Q: What does MACE-MPA-0 (machine-learned potential) give for the ordered Hf0.5Ti0.5O2(0 1 0) surface (space group No. 18) (film thickness 5.1 Å)?
A: The surface energy is 0.9 J/m2.

Task: estimate the DFT-r2SCAN result for the ordered Sn0.5Ge0.5Se(1 1 0) surface (space group No. 36) (film thickness 12.5 Å).
Answer: calculated smallest direct gap 1.297 eV

Task: estimate the DFT-PBEsol result for the neutral Si_Ni defect (site 3 of 3) in Ni3PdSi4 (space group No. 6) (32-atom cell, μi = μi(pure element)).
Answer: defect formation energy 2.6 eV

Task: estimate the revPBE result for the NiCoSi4(11-20) surface (space group No. 166) (film thickness 7.5 Å).
Answer: work function 4.9 eV

Task: estimate the SevenNet-0 (machine-learned potential) result for the P_C defect (site 3 of 3) in ZrHf3C3N (space group No. 160) (1 out of 12).
Answer: substitution energy 0.5 eV

Q: What does DFT-PBEsol give for a free-standing 2D crystal of BiSbTe3 (space group No. 160) (1 ML) (remark: doubtful: it includes the strain energy of another functional's geometry)?
A: The energy of formation is -0.1 eV/atom.

Task: estimate the DFT (LDA) result for the Pt_Au defect in aurostibite (AuSb2) (1 out of 8).
Answer: substitution energy -1.1 eV

Task: estimate the SevenNet-l3i5 (machine-learned potential) result for GaMn2B (space group No. 31).
Answer: lowest optical phonon at the zone centre (negative if imaginary) 74.79 cm⁻¹

Q: What does DFT-PBEsol give for ordered Sc0.5In0.5N (space group No. 12)?
A: The calculated smallest direct gap is 1.439 eV.

Q: What does DFT-r2SCAN give for ordered Sc0.6In0.4N (space group No. 12) (remark: doubtful)?
A: The hole mass (harmonic mean over directions) is 0.835 m_e.

Task: estimate the PBE+D3(BJ) result for Ga13C2 (space group No. 166).
Answer: volume 20 Å³/atom

Q: What does DFT-PBEsol give for the NiAs-type BiNi(10-10) surface (film thickness 10.7 Å) (remark: doubtful: the k-mesh, or the interpolation on it, may be too coarse)?
A: The density of states within about 0.2 eV of the Fermi level is 0.694 states/eV per atom.

Task: estimate the MACE-MPA-0 (machine-learned potential) result for the N_C defect (next to 1 Hf and 3 Si) in HfSiC2 (space group No. 156) (1 out of 18) (remark: doubtful: it relaxed to a cell whose proportions differ from the given one's by over 8%).
Answer: substitution energy -1.6 eV

Q: What does LAK give for CSi5 (space group No. 187)?
A: The density of states within about 0.4 eV of the Fermi level is 0.066 states/eV per atom.

Task: estimate the DFT-PBEsol result for the neutral V_Br defect in Sn2KAsBr2 (space group No. 187) (calculated in a cell of 24 atoms) (remark: doubtful: the moment doesn't fit the electron count, so bands are partly filled on this k-mesh).
Answer: net spin moment of the cell 0.555 μB and largest spin moment on one atom 0.048 μB

Task: estimate the DFT (LDA) result for a neutral C vacancy in Nb2CN (space group P-3m1) (under +2% of biaxial strain in the (0001) plane, 36-atom cell).
Answer: density of states within about 0.4 eV of the Fermi level 0.443 states/eV per atom

Task: estimate the PBE+D3(BJ) result for a free-standing 2D crystal of ordered InSe0.5S0.5 (space group No. 156) (1 ML) (remark: doubtful).
Answer: ionization energy 6.3 eV

Q: What does PBEsol+D3(BJ) give for a free-standing 2D crystal of SnSSe (space group No. 8) (1 ML)?
A: The energy of formation is -0.4 eV/atom.

Task: estimate the DFT-PBEsol result for a neutral Mo vacancy in WMoSi4 (space group Cmmm) (36-atom cell).
Answer: mean outward shift of the defect site's first shell of neighbours -0.042 Å and largest shift of a host atom 0.075 Å

Q: What does SCAN give for the PtZrSi(0 0 1) surface (space group No. 62) (film thickness 18.8 Å)?
A: The calculated band gap is 0.0 eV.

Q: What does DFT-HSE06 give for the (11-20) surface of Hg3S2Te (space group P3m1) (8.8 Å film)?
A: The electron affinity is 4.3 eV.

Q: What does PBEsol+D3 give for ordered In0.8Al0.2P0.8Sb0.2 (space group No. 82)?
A: The volume is 26 Å³/atom.

Q: What does vdW-DF give for the Cu_Mg defect in ordered Mg0.75Zn0.25O (space group No. 221) (1 out of 12) (remark: doubtful: it includes the strain energy of another functional's geometry)?
A: The substitution energy is 5.2 eV.

Q: What does PBE0@PBE give for beta-Si3N4 (space group No. 176)?
A: The calculated widest gap near the Fermi level is 6.421 eV and the calculated gap between filled and empty levels is 6.421 eV.
As measured, Si3N4 (amorphous) has a band gap of 5.0 eV (298 K).

Q: What does DFT-PBE give for a neutral Mo vacancy in KAlMo2O8 (space group P-3m1) (36-atom cell)?
A: The mean outward shift of the defect site's first shell of neighbours is -0.503 Å and the largest shift of a host atom is 1.810 Å.

Q: What does DFT-r2SCAN give for the Cd3SeS2(1 0 0) surface (space group No. 44) (film thickness 6.3 Å)?
A: The surface energy is 0.5 J/m2.

Q: What does PBE+D3(BJ) give for a free-standing 2D crystal of InTe (space group No. 160) (1 ML) (remark: doubtful)?
A: The mean electron mass is 0.15 m_e.

Task: estimate the PBEsol+D3(BJ) result for the wurtzite CdSe(10-10) surface (space group No. 186) (film thickness 18.6 Å).
Answer: calculated band gap 0.9 eV
As measured, bulk CdSe (hexagonal, P63mc) has a band gap of 1.7 eV.

Task: estimate the HSE06@PBE result for ordered Ge0.5Si2.5N4 (space group No. 6).
Answer: calculated widest gap near the Fermi level 5.599 eV and calculated gap between filled and empty levels 5.599 eV

Task: estimate the DFT-PBEsol result for the MoNbB4(11-20) surface (space group No. 191) (film thickness 4.6 Å).
Answer: mean distance to the nearest neighbour 1.952 Å, distance between the film's outermost nuclei 3.074 Å and shortest distance between two atoms 1.743 Å

Q: What does WC give for the Ga_Cd defect in ordered Cd0.25Zn0.75S (space group No. 156) (1 out of 4)?
A: The calculated widest gap near the Fermi level is 1.472 eV and the calculated gap between filled and empty levels is 0.000 eV.
Experimentally, Cd0.25Zn0.75S (alloy, P63mc) has a band gap of 3.2 eV (film, optical absorption).

Q: What does PET-OMat-S (machine-learned potential) give for the neutral V_H defect (3-fold site) in CoScLiH5 (space group No. 129) (32-atom cell, μi = μi(pure element))?
A: The defect formation energy is 0.4 eV.